Cu7In3 (P-1): calculated and measured properties

Volume. Calculations give 14.4 Å³/atom with r²SCAN. Measurements give 14.67 Å³/atom (diffraction).

Formation energy. Calculations give -0.038 eV/atom with r²SCAN. Experiment gives -85 kJ/mol, or -0.0881 eV/atom (formation enthalpy, δ).